{"compound": "C8H4N2Se2", "space_group": "P21/c", "method": "DFT-LDA", "computed smallest direct gap [eV]": 2.742}
{"compound": "Ba3SrTaNbO9", "space_group": "P3m1", "system": "ε_biax = +1% in the (0001) plane", "method": "r²SCAN", "computed smallest direct gap [eV]": 3.604}
{"compound": "C6FI2N3O6", "space_group": "C2", "system": "-1% uniaxial strain along [001]", "method": "N12", "computed smallest direct gap [eV]": 2.030}
{"compound": "KFeAlH6", "space_group": "P312", "method": "evGW0@PBEsol", "computed smallest direct gap [eV]": 2.397}
{"compound": "C6N6Te3", "space_group": "P21/m", "system": "with the lattice vectors of C6N6Se3", "method": "HSE06+D3(BJ)", "computed smallest direct gap [eV]": 0.905}
{"compound": "C2H4O2SSe", "space_group": "Pc", "system": "at 4.5 GPa", "method": "rVV10", "computed smallest direct gap [eV]": 2.785}
{"compound": "sulfuryl chloride (SO2Cl2)", "space_group": "Fdd2", "system": "at 1 GPa", "method": "ωB97X", "computed smallest direct gap [eV]": 11.20}
{"compound": "Ta2O5", "space_group": "C2/m", "system": "-0.75% biaxial strain in the (010) plane", "method": "HSE", "computed smallest direct gap [eV]": 4.883, "hole mass (harmonic mean over directions) [m_e]": 1.241, "observed": "unstrained Ta2O5 (Amm2): band gap 4.0 eV (powder, diffuse reflectance)"}